* alpha-cristobalite GeO₂ in P4₁2₁2, -2.4% uniaxial strain along [110]: B3PW91 calculated minimum direct band gap 5.574 eV; vs lab value: unstrained GeO2 (rutile, P42/mnm): band gap 4.68 eV (10 K, optical absorption)